Simulation summary

r²SCAN predicts that MgHgPb (#107) has a formation energy of -0.13 eV per atom.
r²SCAN gives Mg2Hg2Al (I4mm) a formation energy of -0.07 eV per atom.
r²SCAN gives LiAu3Bi2 (#166) a formation energy of -0.14 eV per atom.
r2SCAN+rVV10 predicts that Na3AgS2 (#72) has a formation energy of -1.01 eV per atom.
r²SCAN predicts that Li2Se (P4/nmm) has a formation energy of -1.35 eV per atom. In experiments on Li2Se (Fm-3m), the formation enthalpy is -420 kJ/mol (298 K, thermochemical tables).
r2SCAN+rVV10 gives HoAsS4 (#142) a formation energy of -1.01 eV per atom.
r²SCAN gives KCuTe (#194) a formation energy of -0.71 eV per atom.
r²SCAN gives Na2TlYO4 (P2/m) a formation energy of -2.11 eV per atom.